Calculated properties

- Y6Sc2CN in P4/mmm, on the lattice of Y6Ga2CN: LDA electronic density of states near the Fermi level (within about 0.2 eV) 1.347 states/eV per atom
- C2 P2 V1 Zr3 in P$\bar{3}$m1: PET-MAD-S 1.6 (machine-learned potential) C$_{44}$ 155.1 GPa, VRH Poisson's ratio 0.219, polycrystalline longitudinal sound velocity 7.480 km s⁻¹, isotropic aggregate V$_{S}$ 4.487 km s⁻¹, θ$_{D}$ from elastic constants 606.2 K
- Ga1 Ti2 Zn1 in P4/mmm, (001) biaxial strain, ε$_{∥}$ = +3.6%, ε$_{⊥}$ = 0: r²SCAN (remark: doubtful) Fermi velocity averaged over the Fermi surface 2.522 10⁵ m/s
- Cd1 Hg1 O1 Te1 in P$\bar{4}$: MACE-MPA-0+D3(BJ) (machine-learned potential) formation energy from the elements -0.5 eV per atom
- alpha-AgSbS$_{2}$ in C2/c, biaxially strained by -1.2% in the (100) plane: PBEsol average electron effective mass 0.42 mₑ
- NaCl-type SnS, under 4.5 GPa: r²SCAN a-axis lattice constant 5.683 Å, mass density 5.457 g/cc, average nearest-neighbor distance 2.841 Å, shortest S nearest-neighbour distance 2.841 Å, maximum first-shell S–neighbour separation r$_{max}$ 2.841 Å, volume strain ε$_{V}$ -6.481 %; vs observed: SnS (Fm-3m) at ambient pressure: a = 5.8 Å (diffraction); SnS (herzenbergite, Pnma) at ambient pressure: density = 5.2 g/cm³ (from X-ray cell)
- Mo5 Ti3 in P4/mmm, biaxially strained by -1.2% in the (110) plane: r2SCAN+SOC electronic density of states near the Fermi level (within about 0.2 eV) 1.037 states/eV per atom, elastic strain energy 3.279 meV/atom, mean in-plane normal stress in the tension-positive convention -2.840 GPa
- C$_{4}$H$_{8}$CuN$_{2}$O$_{4}$ in P2$_{1}$/c, under 2 GPa: HSE06+D3 maximum first-shell N–neighbour separation r$_{max}$ 1.020 Å, volume strain ε$_{V}$ -6.986 %
- As1 B2 In2 P3 in P3m1: PET-MAD-S 1.6 (machine-learned potential) wavenumber of the lowest-lying optical phonon at the Brillouin zone centre (negative if imaginary) -32.74 cm⁻¹
- F6 Nb1 V1 in Fm$\bar{3}$m: PBEsol+SOC (remark: not the ground state) net spin moment 0.3 μB per atom
- ordered AlAs$_{0.375}$Sb$_{0.625}$ in R3m: MACE-MPA-0 (machine-learned potential) C$_{44}$ 23.50 GPa, VRH Poisson's ratio 0.304, Vickers hardness (empirical model) 3.954 GPa, polycrystalline longitudinal sound velocity 4.829 km s⁻¹, isotropic aggregate V$_{S}$ 2.561 km s⁻¹, θ$_{D}$ from elastic constants 283.1 K
- Pb3 Sn1 Te4 in C2/m, (001) biaxial strain, ε$_{∥}$ = +1%, ε$_{⊥}$ = 0: r²SCAN elastic strain energy 2.232 meV/atom, mean in-plane normal stress in the tension-positive convention 1.040 GPa
- Ag3CoCu6Al2 in Cm, on the lattice of Ru3CoCu6Al2: PBEsol electronic density of states near the Fermi level (within about 0.4 eV) 0.483 states/eV per atom, DOS spin polarization near E$_{F}$ -33.01 %, maximum spin magnetic moment on a single atom 1.401 Bohr magnetons
- Ni1 Pd1 Pt1 Si3 in Pm: PBEsol average volume per atom 13 Å^3/atom
- Bi4 Li1 Nb3 O14 in C2/c: PBEsol wavenumber of the lowest-lying optical phonon at the Brillouin zone centre (negative if imaginary) 44.72 cm⁻¹, direction-averaged optical dielectric constant 6.529, orientationally averaged refractive index in the long-wavelength limit 2.555
- GeO2 in I41/amd: HSE06 average volume per atom 10 Å^3/atom; vs observed: GeO2 (P42/mnm): volume = 9.22 Å³/atom (diffraction)
- CdHgSSe in Ima2, +2% biaxial strain in the (001) plane: vdW-DF-cx calculated electronic band gap 0.0 eV
- AgInTeSe in Pc, P1 order with 50% unlike pairs: r²SCAN formation energy from the elements -0.4 eV per atom
- C6 Co1 Cs2 K1 N6 in Fm$\bar{3}$m: r²SCAN formation energy from the elements -0.3 eV per atom
- Cd2 Li1 Mg1 Sc8 Zn4 in P2/m: PET-OMat-S (machine-learned potential) (remark: without LO-TO splitting) highest-frequency Γ mode without LO–TO splitting 351 cm⁻¹
- ScWN3 in R3c: vdW-DF3-opt1 calculated electronic band gap 1.5 eV
- NbMoAl6 in P4/mmm, -4.5% uniaxial strain along [001]: r²SCAN average lateral strain 1.029 %
- Au6 Mn1 Ta1 in C2/m: PBEsol formation energy from the elements 0.0 eV per atom
- Fe2CoNi in P-6m2: EAM (force field) wavenumber of the lowest-lying optical phonon at the Brillouin zone centre (negative if imaginary) 80.67 cm⁻¹